Calculated properties

Task: estimate the CHGNet 0.3.0 (machine-learned potential) result for CSi₃ [#164] (+2% [112̄0] uniaxial strain) (remark: doubtful: it relaxed to a cell whose proportions differ from the given one's by over 8%).
Answer: cell volume per atom 14.1 Å³ per atom

Q: What does HSE give for V5Al [Cmmm] (at 10 GPa)?
A: The cell volume per atom is 12.8 Å³ per atom.

Q: What does HSE give for Mo₃Ni₂ [#12]?
A: The cell volume per atom is 13.3 Å³ per atom.

Q: What does r²SCAN give for rutile GeO2 [P42/mnm] (-1% biaxial strain in the (110) plane)?
A: The cell volume per atom is 9.2 Å³ per atom.
When unstrained GeO2 (P42/mnm) is measured, the volume is 9.20 Å³/atom (diffraction).

Task: estimate the HSEsol result for AgCu₂ [#194].
Answer: cell volume per atom 13.5 Å³ per atom

Task: estimate the rev-vdW-DF2 result for YWN3 [R3c] (-1% uniaxial strain along [11-20]).
Answer: cell volume per atom 12.1 Å³ per atom

Q: What does DFT-LDA give for MgO₆Sc₂Sn [#146]?
A: The cell volume per atom is 11.1 Å³ per atom.

Task: estimate the HSE result for NaBiSTe [R3m].
Answer: cell volume per atom 28.2 Å³ per atom

Task: estimate the r²SCAN result for Sr2RhZn [R3m].
Answer: cell volume per atom 32.5 Å³ per atom

Q: What does MACE-MPA-0 (machine-learned potential) give for Cs₂O₄PTl [#44]?
A: The cell volume per atom is 22.3 Å³ per atom.

Q: What does vdW-DF2 give for InNi₆Sb [#187]?
A: The cell volume per atom is 14.2 Å³ per atom.

Q: What does DFT-LDA give for GaN₃Sc₂ [#71]?
A: The cell volume per atom is 10.4 Å³ per atom.